- cubic antiperovskite K₃BrO, constrained to the K₃AuO lattice: HSE06@PBE calculated smallest valence-to-conduction band gap at the same k-point 2.409 eV
- tetragonal LaOCl in P4/nmm: GW (G0W0@PBEsol) calculated smallest valence-to-conduction band gap at the same k-point 6.668 eV
- tetragonal SiO₂ in I4₁/amd: PW91 calculated smallest valence-to-conduction band gap at the same k-point 6.820 eV; vs experiment: SiO2 (P42/mnm): optical gap = 8.75 eV (single crystal, 290 K, optical absorption threshold)
- trigonal Sc₂GaN₃ in P3̄m1: HSE06 calculated smallest valence-to-conduction band gap at the same k-point 3.138 eV